DFT results

Within PBEsol+SOC, Heusler MnCo2Si (under biaxial strain of +2.4% in the (001) plane, other dimensions fixed) is found to have a D(E) averaged from about 0.2 eV below to about 0.2 eV above EF of 0.307 states/eV per atom, a highest spin magnetic moment among all atomic sites of 2.985 μB and a largest magnitude of the atomic orbital moment μL of 0.028 μB. When unstrained MnCo2Si (Heusler, Fm-3m) is measured, the ordered moment is 3.57 μB (for Mn).
Within DFT-HSE06, tetragonal LiZrCoPb (P4/nmm, no. 129) (remark: doubtful: it includes the strain energy of another functional's geometry) is found to have a relative energy vs. F-43m ordering of 177.6 meV/atom.
Within DFT-HSE06, rhombohedral Sr2LaTaO6 (R-3, no. 148) is found to have a volume of 15.2 Å³ per atom.
triclinic SrAg2SiS3Se (P1, no. 1) was studied in HSE12, where its theoretical direct band gap equals 2.275 eV and its hole effective mass (harmonic mean over directions) equals 0.386 m_e.
Within DFT-HSE06, monoclinic C10H24N2NiO6 (C2, no. 5) (at p = 4 GPa) is found to have a theoretical VBM–CBM gap of 5.45 eV.
Within DFT-r2SCAN, tetragonal SrCaCo4O4 (I422, no. 97) is found to have a volume of 15.5 Å³ per atom.
cubic perovskite cesium lead trifluoride was studied in DFT-r2SCAN, where its density equals 5.844 g/cm3, its mean distance to the closest neighbouring atom equals 2.616 Å, its lattice parameter along the a axis equals 4.832 Å and its F-site bond length averaged over the 2 nearest neighbours equals 2.416 Å. Measurements on it find a density of 6 g/cm³ and a = 4.8 Å.
trigonal SiNi3Ge2 (P3m1, no. 156) was studied in DFT-PBEsol, where its D(E) averaged from about 0.4 eV below to about 0.4 eV above EF equals 0.442 states/eV per atom.
Within mBJ, trigonal Mg6SSeTe4 (P3m1, no. 156) is found to have a hole effective mass (harmonic mean over directions) of 0.723 m_e.
hexagonal Ni3Co (P63/mmc, no. 194) was studied in PBEsol+SOC, where its theoretical VBM–CBM gap equals 0.00 eV.
Within PET-MAD-S 1.6 (machine-learned potential), hexagonal La3CuZrS7 (P63, no. 173) ((10-10) in-plane biaxial strain of +1.2%) (remark: doubtful) is found to have a volume of 24.3 Å³ per atom.
Within SevenNet-l3i5 (machine-learned potential), rhombohedral KBa2O6I (R-3, no. 148) (uniaxially strained by -0.8% along [11-20]) is found to have a volume of 17.1 Å³ per atom.